{"compound": "Mg5MnPt6", "space_group": "Immm", "method": "optB88-vdW", "remark": "not the ground state; doubtful: it includes the strain energy of another functional's geometry", "formation energy per atom [eV atom⁻¹]": -0.84}
{"compound": "Na3MnCl5", "space_group": "I4/mcm", "method": "DFT (PBEsol)", "formation energy per atom [eV atom⁻¹]": -1.49}
{"compound": "ZrNbSi2Bi2", "space_group": "P4mm", "method": "hybrid DFT (HSE06)", "remark": "doubtful: it includes the strain energy of another functional's geometry", "formation energy per atom [eV atom⁻¹]": -0.38}
{"compound": "Tl2GeSe3", "space_group": "P-1", "method": "PET-OMAD-S (machine-learned potential)", "formation energy per atom [eV atom⁻¹]": -0.33}
{"compound": "In2B3P4Sb", "space_group": "Cm", "method": "DFT (r2SCAN)", "formation energy per atom [eV atom⁻¹]": -0.02}
{"compound": "Cu2ZnGeTe4", "space_group": "Aem2", "method": "SCAN+rVV10", "remark": "doubtful: it includes the strain energy of another functional's geometry", "formation energy per atom [eV atom⁻¹]": -0.12}
{"compound": "Ag5Cu3", "space_group": "Amm2", "method": "DFT (PBEsol)", "formation energy per atom [eV atom⁻¹]": 0.06}
{"compound": "BiOF", "system": "two-dimensional structure", "method": "SevenNet-0 (machine-learned potential)", "formation energy per atom [eV atom⁻¹]": -1.77}
{"compound": "HfZrAg", "space_group": "P4/nmm", "method": "N12", "formation energy per atom [eV atom⁻¹]": -0.08}
{"compound": "Ca2Ir2Pb", "space_group": "Immm", "method": "DFT (PBEsol)", "formation energy per atom [eV atom⁻¹]": -0.34}
{"compound": "Ag3ClI2", "space_group": "Imm2", "method": "DFT (PBEsol)", "formation energy per atom [eV atom⁻¹]": -0.36}
{"compound": "Zr2Si", "space_group": "P-62m", "method": "RPA@r2SCAN", "formation energy per atom [eV atom⁻¹]": -0.74, "experiment": "Zr2Si (CuAl2 type, I4/mcm): formation enthalpy = -50 kcal/mol (298 K)"}
{"compound": "Pb2Te5", "space_group": "C2/m", "method": "WC", "remark": "doubtful: it relaxed to a cell whose proportions differ from the given one's by over 8%", "formation energy per atom [eV atom⁻¹]": -0.08}
{"compound": "FeCoZn", "space_group": "P63/mmc", "method": "DFT (r2SCAN)", "formation energy per atom [eV atom⁻¹]": 0.09}
{"compound": "Co3Pt2Cu", "space_group": "C2/m", "method": "optPBE-vdW", "remark": "doubtful: it includes the strain energy of another functional's geometry", "formation energy per atom [eV atom⁻¹]": -0.04}
{"compound": "ordered PtCoSi0.75Ge0.25", "space_group": "Pm", "method": "DFT (r2SCAN)", "formation energy per atom [eV atom⁻¹]": -0.36}
{"compound": "BiO2", "space_group": "Fm-3m", "method": "RPA@r2SCAN", "formation energy per atom [eV atom⁻¹]": -0.90}
{"compound": "CuPS3", "space_group": "P42/mnm", "method": "WC", "remark": "doubtful: it includes the strain energy of another functional's geometry", "formation energy per atom [eV atom⁻¹]": -0.26}
{"compound": "YMn2B6", "space_group": "Immm", "method": "LAK", "remark": "doubtful: it includes the strain energy of another functional's geometry", "formation energy per atom [eV atom⁻¹]": -0.41}
{"compound": "Co3NiSe4S4", "space_group": "C2/m", "method": "hybrid DFT (HSE06)", "remark": "doubtful: it includes the strain energy of another functional's geometry", "formation energy per atom [eV atom⁻¹]": -0.28}
{"compound": "Y3Pt3Sn", "space_group": "Cmcm", "method": "MACE-MPA-0 (machine-learned potential)", "formation energy per atom [eV atom⁻¹]": -1.09}
{"compound": "Sc6Zn5Al", "space_group": "Cmmm", "method": "DFT (PBEsol)", "formation energy per atom [eV atom⁻¹]": -0.40}
{"compound": "Sn3Si4C5", "space_group": "P3m1", "method": "DFT (r2SCAN)", "formation energy per atom [eV atom⁻¹]": 0.89}
{"compound": "Cd2Al2Te4Se", "space_group": "P-3m1", "method": "HSE06+D3(BJ)", "remark": "doubtful: it includes the strain energy of another functional's geometry", "formation energy per atom [eV atom⁻¹]": -0.45}
{"compound": "YCuO3", "space_group": "Pm-3m", "method": "SevenNet-0 (machine-learned potential)", "formation energy per atom [eV atom⁻¹]": -1.83}
{"compound": "LuScGa2O6", "space_group": "P-3", "method": "DFT (PBEsol)", "formation energy per atom [eV atom⁻¹]": -2.82}
{"compound": "Pt3Al", "space_group": "Cmmm", "method": "DFT (r2SCAN)", "formation energy per atom [eV atom⁻¹]": -0.62, "experiment": "Pt3Al (P4/mbm): formation enthalpy = -280 kJ/mol (quoted from the de Boer 1988 and Pretorius 1991 compilations)"}
{"compound": "TaSn3S2Se6", "space_group": "P3m1", "method": "rev-vdW-DF2", "formation energy per atom [eV atom⁻¹]": -0.47}
{"compound": "Ge2W", "space_group": "I4/mmm", "method": "r2SCAN+SOC", "remark": "doubtful: it includes the strain energy of another functional's geometry", "formation energy per atom [eV atom⁻¹]": 0.15}
{"compound": "ScAlSi2", "space_group": "P-3m1", "method": "DFT (PBEsol)", "formation energy per atom [eV atom⁻¹]": -0.39}
{"compound": "TaW2S4Se2", "space_group": "P3m1", "method": "RPA@r2SCAN", "remark": "doubtful: it includes the strain energy of another functional's geometry", "formation energy per atom [eV atom⁻¹]": -0.89}
{"compound": "Fe5RhPt2", "space_group": "P3m1", "method": "DFT (PBEsol)", "formation energy per atom [eV atom⁻¹]": 0.10}